Calculated properties

wurtzite InAs (P63mc), (10-10) surface, 11.3 Å film / HSE06 hybrid DFT / E_vac − E_CBM 4.1 eV [lab value: InAs (cubic, F-43m): electron affinity = 4.9 eV]
In2Te5 (diindium pentatelluride) (Cmc2_1), 2D sheet, layer number N = 1 / r2SCAN+D4 / E_vac − E_CBM 3.9 eV
wurtzite aluminum arsenide, (11-20)-oriented surface, t_film = 6.0 Å / r2SCAN+D3(BJ) / E_vac − E_CBM 4.4 eV [lab value: AlAs (F-43m): electron affinity = 3.5 eV (300 K)]
B2NP (R3m), (11-20)-oriented surface, t_film = 7.2 Å / GGA-PBEsol / E_vac − E_CBM 4.9 eV
NaAgO (F-43m), (110) surface, 6.0 Å film / RPBE / E_vac − E_CBM 3.2 eV
CaF2 (calcium fluoride) (Pnma), (010)-oriented surface, t_film = 3.6 Å / GGA-PBEsol / E_vac − E_CBM 1.0 eV
SnS2 (tin(IV) sulfide) (I-42d), (110)-oriented surface, t_film = 15.2 Å / rVV10 / E_vac − E_CBM 5.3 eV [lab value: SnS2 (P-3m1): electron affinity = 4.16 eV (single crystal, 300 K, slight surface contamination, possible band bending, XPS and IPES)]
HfSeTe, 2D sheet, +2.4% in-plane biaxial strain / GGA-PBE / E_vac − E_CBM 5.0 eV
ScGaAlN3 (I4mm), (110)-oriented surface, t_film = 4.3 Å / GGA-PBEsol / E_vac − E_CBM 2.9 eV
Hf4Zr2Se7S5, 2D sheet / HSE03 / E_vac − E_CBM 5.0 eV
ordered Ga0.4Al0.6P (Cm), (010)-oriented surface, t_film = 5.8 Å / DFT-LDA / E_vac − E_CBM 5.3 eV
ordered In0.5Ga0.5Se (P6_3mc), 2D sheet, 4-layer / PBE+D3(BJ) (remark: doubtful) / E_vac − E_CBM 4.4 eV
zincblende gallium(III) phosphide, (110)-oriented surface, t_film = 11.7 Å / PBE+D3 / E_vac − E_CBM 4.0 eV [lab value: electron affinity = 3.74 eV ((110) face, photoemission ionisation energy less the band gap)]
GaAl2P3 (Imm2), (010) surface, 5.8 Å film / GGA-PBE / E_vac − E_CBM 4.9 eV
Pb3S2Se (I4/mmm), (110)-oriented surface, t_film = 12.2 Å / GGA-PBE / E_vac − E_CBM 3.3 eV
AlPO4 (aluminum orthophosphate) (P2_1), (001)-oriented surface, t_film = 9.0 Å / PBE+D3 / E_vac − E_CBM 4.1 eV
BiSbTe3 (R3m), sheet, 3 layers / DFT-LDA / E_vac − E_CBM 4.7 eV
InBr, sheet / HSE06@PBE / E_vac − E_CBM 2.4 eV
GaAlS3 (Cc), (010)-oriented surface, t_film = 12.8 Å / r2SCAN meta-GGA / E_vac − E_CBM 4.1 eV
Y2HfGeO7 (Cm), (010)-oriented surface, t_film = 9.3 Å / GGA-PBE / E_vac − E_CBM 2.0 eV
Nb2O5 (niobia) (Pmmn), (010)-oriented surface, t_film = 12.9 Å / GGA-PBEsol / E_vac − E_CBM 4.6 eV [lab value: Nb2O5 (phase not stated): electron affinity = 4.33 eV]
ordered Sn0.5Ge0.5Se0.5Te0.5 (Pm), 2D sheet, layer number N = 1 / rev-vdW-DF2 (remark: doubtful) / E_vac − E_CBM 3.6 eV
LaZnSbO (P4/nmm), (100) surface, 6.3 Å film / optB88-vdW / E_vac − E_CBM 2.5 eV
MoS2 (molybdenum(IV) sulfide), 2D sheet / GGA-PBE / E_vac − E_CBM 4.3 eV
CdInAlS4 (R3m), 2D sheet, 2-layer / PBE+D3(BJ) (remark: doubtful) / E_vac − E_CBM 4.1 eV
BaSeS (Cc), (010)-oriented surface, t_film = 7.4 Å / GGA-PBE / E_vac − E_CBM 2.7 eV
LiAlPI (R3m), (11-20) surface, 6.3 Å film / r2SCAN+D3(BJ) (remark: doubtful: the cells may differ in a second way, such as a distortion that only some of them made, so their differences needn't come from the stated change) / E_vac − E_CBM 3.3 eV
NiBr2 (nickel dibromide) (R-3m), 2D sheet, layer number N = 1 / DFT-LDA / E_vac − E_CBM 5.5 eV
In2GaAs2Sb (Cm), (010) surface, 8.6 Å film / r2SCAN meta-GGA / E_vac − E_CBM 3.8 eV
indium(III) antimonide-I, (110)-oriented surface, t_film = 11.7 Å / GGA-PBEsol / E_vac − E_CBM 3.9 eV [lab value: electron affinity = 4.59 eV (single crystal, (110) face, photoelectric threshold minus gap)]
CdZnTe2 (P3m1), (11-20) surface, 6.6 Å film / r2SCAN meta-GGA / E_vac − E_CBM 3.4 eV
wurtzite GaAs (P63mc), (10-10) surface, 13.7 Å film / r2SCAN meta-GGA / E_vac − E_CBM 3.9 eV [lab value: GaAs (F-43m): electron affinity = 4.07 eV (p-type)]